Computed values

| crystal | space group | case | functional | unit-cell edge length a [angstrom] | cell length b [angstrom] | lattice parameter c [angstrom] | volumetric mass density [g/cm³] | mean NN distance [angstrom] | maximum distance from O to its first-shell neighbors [angstrom] | expt. |
|---|---|---|---|---|---|---|---|---|---|---|
| CH6N3O4Re | P-1 | at 2 GPa | r2SCAN+D3(BJ) | 4.686 | 7.479 | 8.323 | 3.749 | 1.274 | 2.114 | CH6N3O4Re (P-1): a = 4.966, b = 7.719, c = 8.442 Å (single crystal, 100 K, single-crystal diffraction, on the paper's own axes) |